Calculated properties

millerite (nickel monosulfide) by SevenNet-l3i5 (machine-learned potential) -> formation energy -0.4 eV/atom [lab value: formation enthalpy = -82 kJ/mol (millerite, 298.15 K)]
FeCoAs2 (Pmn21), (010) surface, 10.4 Å film by PBE (remark: doubtful) -> calculated band gap 0.0 eV
Sn₄PbGeTe₆ (C2/m) by LDA -> energy of mixing from Sn2GeTe3 and Sn2PbTe3 in the P-3m1 structure 6.680 meV/atom
diiridium phosphide (Ir₂P) (Fm-3m), (111) slab, 12.9 Å film by PBE -> work function 5.0 eV
HfMo2 (Fd-3m), neutral C interstitial, 24-atom cell, Hf-rich by PBEsol -> formation energy 1.3 eV
HfSnS₂Se₂, Cl incorporated on the S sublattice (Cl_S) in a sheet, 25% Cl by r2SCAN (remark: doubtful) -> work function 5.2 eV
Ge₃C(11-20) slab (P-6m2), 5.5 Å film by revPBE (remark: doubtful: it includes the strain energy of another functional's geometry) -> surface energy 0.1 J/m2
MoSeTe (P6₃mc) by rev-vdW-DF2 -> lattice constant a 3.418 Å, lattice constant c 13.49 Å
bismuth tribromide (BiBr₃) (C2/m) by r²SCAN+D3(BJ) -> lattice constant a 7.161 Å, lattice constant b 12.39 Å, lattice constant c 6.854 Å, density 5.219 g/cm³, mean distance to the nearest neighbour 2.875 Å, β of the conventional cell 110.2 ° [lab value: BiBr3 (P21/c): density = 5.6 g/cm³]
indium tantalum vanadium oxide (In₂TaVO₈) (Amm2) by revPBE -> volume 15 Å³/atom
CsSrBr₂Cl (Pm) by rev-vdW-DF2 -> shear modulus (Hill average) 9.23 GPa, Young's modulus (Hill average) 23.97 GPa, highest zone-centre vibration of the computed cell 245.9 cm⁻¹, Poisson's ratio (Hill average) 0.298, longitudinal speed of sound in a polycrystal 3.059 km/s, transverse speed of sound in a polycrystal 1.641 km/s
β-FeB (Pnma) by PBE -> volume 8 Å³/atom [lab value: volume = 8.23 Å³/atom (300 K, diffraction)]
body-centered tetragonal carbon(101) slab, 6.5 Å film, hydrogen-capped by HSE06 -> electron affinity 0.9 eV
WSiC₂(11-20) slab (R3m), 9.3 Å film by PBE -> density of states within about 0.2 eV of the Fermi level 0.404 states/eV per atom
TaWS₃Te (P3m1), Al incorporated on the W sublattice (Al_W), 1 in 4 by PBE (remark: doubtful: it includes the strain energy of another functional's geometry) -> substitution energy 1.4 eV
intermetallic Ag₂CuSn(010) slab (P2₁/m), 6.9 Å film by PBE -> work function 4.3 eV